Simulation summary

Crystal	Symmetry	experimental value	Method	Volume [Å³ per atom]
CaIn₆Pd₆	#71	-	r2SCAN	19.1
N₆UY₃Zr₂	#12	-	r2SCAN	13.6
F₃OV	#19	F3OV (P21/c): volume 13.02 Å³/atom (183 K, diffraction)	r2SCAN+rVV10	11.7
F₄O₂Zn₂	#12	-	r2SCAN+rVV10	15.1
Ru2GaAl	P4/mmm	-	r2SCAN	13.4
C₁₅H₁₂N₂O₂	#4	-	r2SCAN+rVV10	9.2
LiSTl	#129	-	r2SCAN+rVV10	21.4
Ag₄CuO₈Pd₃	#12	-	r2SCAN	13.1
RhPd8	I4/mmm	-	r2SCAN	14.9
AuBr₆CuRb₂	#139	-	r2SCAN+rVV10	30.2
Rh₂Ti₃V	#65	-	r2SCAN	14.7
CeCmPo₆	#38	-	r2SCAN+rVV10	34.3
CuS₂Tm	#62	volume 20.40 Å³/atom (diffraction)	r2SCAN	19.9
La2Sc3Si4	Pnma	-	r2SCAN	22.2
tetragonal FOY	#129	FOY (R-3m): volume 13.10 Å³/atom (diffraction)	r2SCAN	13.7
Cd₄Mg₂Sr	#139	-	r2SCAN	23.9